Calculated properties

Ag1 Co7 [P-6m2, no. 187] by SevenNet-l3i5 (machine-learned potential) -> volume 12.0 Å³/atom
Hf3 Pt1 Se8 [P1, no. 1], P1 configuration by rev-vdW-DF2 -> volume 24.1 Å³/atom
MgHg3S4 [R3m] by SevenNet-0 (machine-learned potential) -> volume 26.0 Å³/atom
Al1 Cu1 Se2 [Pmn21, no. 31] by WC -> volume 22.0 Å³/atom; vs observed: Al1 Cu1 Se2 (I-42d): volume 21.54 Å³/atom (diffraction)
PdSi [F-43m] by r2SCAN meta-GGA -> volume 19.8 Å³/atom; vs observed: PdSi (Pnma): volume 14.51 Å³/atom (diffraction)
Cd1 Pb1 S4 Tl2 [I-42m, no. 121] by r2SCAN meta-GGA -> volume 26.5 Å³/atom
Ag2 Al2 Y1 [I4/mmm, no. 139] by DFT-LDA -> volume 19.0 Å³/atom
ordered PbS0.25Se0.75 [C2/m, no. 12] by r2SCAN meta-GGA -> volume 28.8 Å³/atom
Pt1 Si1 Ta1 [Pnma, no. 62] by HSE06 hybrid DFT -> volume 15.0 Å³/atom
Co5 Ni1 [Cmmm, no. 65], uniaxial strain ∥ [100]: +0.8% by r2SCAN meta-GGA -> volume 10.8 Å³/atom
B1 Mg3 N3 [P4/mmm, no. 123], biaxial ε_∥ = +0.75%, (100) plane by DFT-LDA -> volume 10.5 Å³/atom; vs observed: unstrained B1 Mg3 N3 (P63/mmc): volume 12.46 Å³/atom (diffraction)
PbPdBN [P4/nmm] by DFT (PBEsol) -> volume 14.5 Å³/atom
Al2 Cu12 Li1 Mg1 [Imm2, no. 44], biaxial ε_∥ = +0.8%, (010) plane by PET-OMat-S (machine-learned potential) -> volume 12.6 Å³/atom
Li10Zn4O9 [P42/nmc], +1.5% biaxial strain in the (001) plane by PET-OMat-S (machine-learned potential) -> volume 10.0 Å³/atom
Ag2 Al2 S5 Zn1 [Cm, no. 8] by r2SCAN meta-GGA -> volume 20.8 Å³/atom
Cd1 Mg4 S6 Zn1 [P2/m, no. 10], at a pressure of 2 GPa by r2SCAN+D4 -> volume 17.3 Å³/atom